When MoAgCsCl<sub>6</sub> (space group P312, No. 149) is calculated with r²SCAN+U+rVV10, the site moments (Ag) is -0.04 μB and the site moments (Mo) is 1.54 μB.
When CoFeMnSi (space group F-43m, No. 216) is calculated with r2SCAN, the site moments (Mn) is 2.82 μB, the site moments (Fe) is 0.38 μB, the site moments (Co) is 1.00 μB and the site moments (Si) is -0.05 μB. Experiment gives CoFeMnSi (F-43m) an ordered moment of 2.22 μB (polycrystal, for Mn, 295 K, XMCD sum rules), an ordered moment of 0.72 μB (polycrystal, for Fe, 295 K, XMCD sum rules) and an ordered moment of 0.88 μB (polycrystal, for Co, 295 K, XMCD sum rules).
We ran r²SCAN+U on NpCs<sub>3</sub>F<sub>7</sub> (space group Cm, No. 8) and found that its site moments (Np) is 2.61 μB.
We ran r2SCAN on GdKCs<sub>2</sub>F<sub>6</sub> (space group I4/m, No. 87) and found that its site moments (Gd) is 6.83 μB.